DFT results

| Crystal | Space group | Case | Functional | Remark | Result | expt. |
|---|---|---|---|---|---|---|
| CdMgSeS | Pc, no. 7 | - | optPBE-vdW | - | volume 26 Å3/atom | - |
| GaHgSeI | P3m1, no. 156 | - | rVV10 | - | highest phonon frequency at q = 0 for the cell used in the calculation 243.6 1/cm | - |
| PbHgCu2S4 | I-42m, no. 121 | under 4 GPa pressure | r2SCAN | without LO-TO splitting | top zone-centre optical mode 321 1/cm | - |
| CsKBrI | R3m | +1% uniaxial strain along [0001] | PBEsol | - | softest optical mode frequency at q = 0 (negative if unstable) 52.59 1/cm; ⟨ε∞⟩ 2.812; long-wavelength index of refraction (isotropic average) 1.677; signed birefringence (nε − nω) 0.008 | - |
| In2CdPd9 | P-3m1, no. 164 | - | HSE12 | - | volume 16 Å3/atom | - |
| AlMo3 | Immm, no. 71 | - | HSE06 | - | calculated electronic band gap 0.0 eV | AlMo3 (Pm-3n): band gap = 0 eV (a metal, no gap) |
| AlZr2 | I4/mcm, no. 140 | keeping the Zr2Si lattice | r2SCAN | - | basal-plane ρe-ph at 300 K 44.91 uOhm cm; c-axis ρe-ph at 300 K 28.71 uOhm cm; total EPC strength λ 0.514; average distance an electron travels between collisions at 300 K 3.493 nm | unstrained AlZr2 (phase not stated): resistivity = 80 μΩ cm (293 K) |
| FeLiCl4 | Cmmm, no. 65 | - | PBE0 | - | calculated electronic band gap 3.5 eV | - |
| Al4Ga2ZnY | P4/mmm, no. 123 | - | LDA | - | enthalpy of formation -0.2 eV atom⁻¹ | - |
| Al3MgBa | I-4m2, no. 119 | - | MS-PBEl | - | enthalpy of formation -0.2 eV atom⁻¹ | - |
| CoNiCuSn2 | P3m1 | +2% biaxial strain in the (11-20) plane, other dimensions held | PBEsol | - | density of states N(E) averaged over approximately EF ± 0.2 eV 0.602 states/eV per atom; elastic strain energy 11.55 meV/atom; ⟨σ∥⟩ (tension positive) 5.677 GPa | - |
| PbCd3Se2S2 | C2 | - | PBEsol | - | calculated electronic band gap 1.4 eV | - |
| α-V2Zn2O7 | - | ε = -1.5% along [001], all other strain components zero | PBEsol | - | elastic strain energy 1.375 meV/atom; uniaxial normal stress (compression negative) -2.197 GPa | - |
| zinc-blende InSb | - | uniaxially strained by +2% along [110] | PBEsol | - | volume 35 Å3/atom | unstrained InSb (F-43m): volume = 33.85 Å³/atom (diffraction) |
| PbRh4La4Si3 | I4mm, no. 107 | - | r2SCAN | - | enthalpy of formation -0.9 eV atom⁻¹ | - |
| CuTaO3 | R-3c | - | SevenNet-l3i5+D3(BJ) (machine-learned potential) | - | GH 53.43 GPa; Young's modulus (Voigt–Reuss–Hill average) 148.3 GPa; C11 322.5 GPa; C12 198.4 GPa; C13 176.3 GPa; C33 257.2 GPa | - |